Compound	Symmetry	Theory	Remark	Result	experiment
tetragonal CaGd$_{3}$Tb$_{4}$N$_{8}$	I4/mmm	r²SCAN	4f moments left out	maximum atomic magnetic moment μ$_{max}$ 6.90 μ_B; saturation magnetisation μ_0M_s 0.97 T; Fermi-level spin polarization magnitude 86 %; energy gain of the FM state over the most stable alternative spin configuration 15 meV per magnetic atom	-
tetragonal Ta$_{4}$MnSi$_{2}$P	I4/mcm	r²SCAN	-	maximum atomic magnetic moment μ$_{max}$ 2.51 μ_B; saturation magnetisation μ_0M_s 0.00 T; Fermi-level spin polarization magnitude 0.00 %; energy gain of the FM state over the most stable alternative spin configuration -47.7 meV per magnetic atom	-
tetragonal FeAlN	P4/nmm	r²SCAN	the magnetic order is undecided	maximum atomic magnetic moment μ$_{max}$ 2.81 μ_B; saturation magnetisation μ_0M_s 1.11 T; Fermi-level spin polarization magnitude 64 %; energy gain of the FM state over the most stable alternative spin configuration 1 meV per magnetic atom	-
TiAl	R-3m	r²SCAN	the magnetic order is undecided	maximum atomic magnetic moment μ$_{max}$ 0.41 μ_B; saturation magnetisation μ_0M_s 0.00 T; Fermi-level spin polarization magnitude 0.00 %; energy gain of the FM state over the most stable alternative spin configuration -1 meV per magnetic atom	-
CuGa7Ti8O28	P1	HSE06	-	maximum atomic magnetic moment μ$_{max}$ 1.04 μ_B; saturation magnetisation μ_0M_s 0.04 T	-
spinel ZnFe$_{2}$O$_{4}$	Fd$\bar{3}$m	HSE06	-	maximum atomic magnetic moment μ$_{max}$ 4.06 μ_B; saturation magnetisation μ_0M_s 1.55 T	ordered moment 3 μB (single crystal, for Fe, 6 K, single-crystal neutron diffraction); ZnFe2O4 (spinel, Fd-3m): saturation magnetisation 0.319 T (film, nanostructure, sputtered, annealed 200 C in air, nanocrystalline, cation-disordered, field in plane)
tetragonal WPd$_{2}$	I4/mmm	r²SCAN	-	maximum atomic magnetic moment μ$_{max}$ 0.45 μ_B; saturation magnetisation μ_0M_s 0.00 T; Fermi-level spin polarization magnitude 0.00 %; energy gain of the FM state over the most stable alternative spin configuration -21 meV per magnetic atom	-
tetragonal Fe$_{3}$Au$_{2}$Al$_{2}$	I4/mmm	r²SCAN	-	maximum atomic magnetic moment μ$_{max}$ 2.88 μ_B; saturation magnetisation μ_0M_s 0.00 T; Fermi-level spin polarization magnitude 0.00 %; energy gain of the FM state over the most stable alternative spin configuration -11 meV per magnetic atom	-